TaRuSi [Pnma], (010)-oriented surface, 5.8 Å thick layer by DFT (PBEsol) → average DOS within approximately ±0.2 eV of the Fermi level 0.934 states/eV per atom
Ti3Cr2Si3 [P63/mcm] by DFT (PBEsol) (remark: doubtful: the average over energy may be far from the value at the Fermi level itself, and can even change the other way) → average DOS within approximately ±0.4 eV of the Fermi level 0.780 states/eV per atom
ScCoSn4 [Fmmm], point defect H(i)^0, 24-atom cell, μ_i = μ_i(pure element) by vdW-DF2 (remark: doubtful: it includes the strain energy of another functional's geometry) → energy of formation 0.4 eV
CaY2Zn2 [P4/mbm], (100) surface, 12.3 Å film by PET-OMAD-S (machine-learned potential) → specific surface energy 0.9 J/m2
BaCoO3 (barium cobaltite) [R-3m] by DFT (PBEsol) → average DOS within approximately ±0.4 eV of the Fermi level 0.577 states/eV per atom, spin polarization near E_F -63.12 %, maximum site-projected spin moment 0.797 Bohr magnetons [measured: BaCoO3 (P63/mmc): ordered moment = 0.53 μB (for Co, by neutron diffraction, on a powder)]
Ca2LaIn9 [P4/mmm] by HSE06 hybrid DFT → average DOS within approximately ±0.4 eV of the Fermi level 0.423 states/eV per atom
UOSe (uranium oxyselenide) [P4/nmm], point defect V(U)^0, 24-atom cell, μ_i = μ_i(pure element) by r2SCAN meta-GGA (remark: doubtful: it includes the strain energy of another functional's geometry) → energy of formation 2.7 eV
LiScF4 [I41/a], (001) surface, 12.5 Å film by r2SCAN meta-GGA → electron affinity χ 3.0 eV
Nb5Cr4Al [P4/mmm] by HSE06 hybrid DFT (remark: doubtful: it includes the strain energy of another functional's geometry) → ΔH_f 0.3 eV atom⁻¹
Ag2SnSTe2 [Cmc21] by PET-OMat-S (machine-learned potential) → V/N 31 Å3/atom
Ag3Cd2HgP3S12 [C2] by DFT (PBEsol) → theoretical band gap 1.7 eV
ordered Pb2SnS1.5Se1.5 [Pmm2], point defect V(Se)^0 (site 2 of 3), 24-atom cell, μ_i = μ_i(pure element) by PET-OMat-S (machine-learned potential) → energy of formation 2.1 eV
Zr5CdPb3 [P63/mcm], neutral Cd vacancy, 36-atom cell by OFR2 → average DOS within approximately ±0.4 eV of the Fermi level 0.794 states/eV per atom
MoAl12 [Im-3], point defect Nb(Al), 1/48 substitution by HSE06 hybrid DFT → substitutional energy 0.5 eV
Ni2Ge (dinickel germanide) [P-62m], point defect Zn(Ge) (site 1 of 2), 1/9 substitution by SCAN+rVV10 (remark: doubtful: it includes the strain energy of another functional's geometry) → substitutional energy 1.2 eV
ordered Ge0.25Si0.75 [P-4m2], (100)-oriented surface, film thickness: 9.7 Å, termination: H by HSE06 hybrid DFT → theoretical minimum direct band gap 1.591 eV
Cu6Al [R-3m], (11-20)-oriented surface, 5.2 Å thick layer by DFT (PBEsol) → specific surface energy 1.7 J/m2
Ca4LaSe5 [I4/mmm] by vdW-DF → average DOS within approximately ±0.2 eV of the Fermi level 0.179 states/eV per atom
PbZnS2 [P3m1], point defect V(Pb)^0 (4-fold site), 32-atom cell, μ_i = μ_i(pure element) by r²SCAN+D3(BJ) → energy of formation 2.5 eV
wolframite-type gallium tantalate, point defect Na(Ta), 1/8 substitution by mBEEF → net spin magnetization integrated over the cell 2.003 Bohr magnetons, maximum site-projected spin moment 0.710 Bohr magnetons
Sr5Ca2 [C2/c], (001)-oriented surface, 5.3 Å thick layer by r2SCAN meta-GGA → average DOS within approximately ±0.2 eV of the Fermi level 1.139 states/eV per atom
ordered Ba0.5Sr0.5WO4 [I-4] by PET-OMat-S (machine-learned potential) → V/N 17 Å3/atom
V5B2C [I4/mcm] by r²SCAN+D3(BJ) → average DOS within approximately ±0.4 eV of the Fermi level 0.450 states/eV per atom
CuZn2Al [I4/mmm], (100)-oriented surface, 3.8 Å thick layer by HSE06 hybrid DFT (remark: doubtful: it includes the strain energy of another functional's geometry) → specific surface energy 1.1 J/m2